formula	symmetry	case	method	remark	result	measured
trigonal GaAlN2	P3m1	-	MACE-MPA-0+D3(BJ) (machine-learned potential)	-	relative total energy (Pmn21 phase taken as zero) 4.53 meV/atom	-
hexagonal WTiP2Cl2	P-6m2	-	PBEsol	doubtful: it includes the strain energy of another functional's geometry	formation energy per atom -0.13 eV per atom	-
hexagonal YAgSi	P-62m	-	PBE	-	formation energy per atom -0.64 eV per atom	-
rock-salt SrO	-	pressurized to 4 GPa	PBE	-	calculated lowest direct band-gap energy E_dir 3.359 eV	SrO (NaCl type, Fm-3m) at ambient pressure: smallest direct gap = 5.79 eV (single crystal, 2 K, direct gap at X point)
InSb	P63/mmc	-	r2SCAN	-	formation energy per atom -0.02 eV per atom	InSb (cubic, F-43m): formation enthalpy = -30.5 kJ/mol (298 K)
hexagonal ZrVS4	P-6m2	-	PBE+D3(BJ)	doubtful	D(E) averaged from about 0.2 eV below to about 0.2 eV above EF 0.316 states/eV per atom; spin polarization near EF -51.09 %	-
monoclinic Co4TiZrSi4	C2/m	-	PBEsol	-	D(E) averaged from about 0.2 eV below to about 0.2 eV above EF 0.539 states/eV per atom	-
cubic MoCo2	Fd-3m	under uniaxial strain of +0.75% in the [001] direction	BLYP	-	total magnetic moment per atom 0.42 μ_B/atom	-
monoclinic TiTaAl6	C2/m	ε_biax = -1% in the (001) plane	PET-OMat-S (machine-learned potential)	-	strain energy 2.311 meV/atom; avg. in-plane stress (+ = tension) -2.396 GPa	-
A15 Mo3Si	Pm-3n	-	PBEsol	-	crystallographic density Dx 9.153 g/cm³; average nearest-neighbor distance 2.501 Å; a-axis length 4.858 Å; average distance from the Mo site to its 14 nearest neighbors 2.823 Å	density = 8.9 g/cm³ (A15), a = 4.893 Å (polycrystal)
cubic Au2Pb	Fd-3m	ε_biax = +2.4% in the (110) plane	r2SCAN	-	avg. in-plane stress (+ = tension) 2.250 GPa	-
D022 TiAl3	I4/mmm	-	PBEsol	-	ρ0λ within the basal plane 14.07 10⁻¹⁶ Ω m²; ρλ along the c-axis 15.14 10⁻¹⁶ Ω m²	-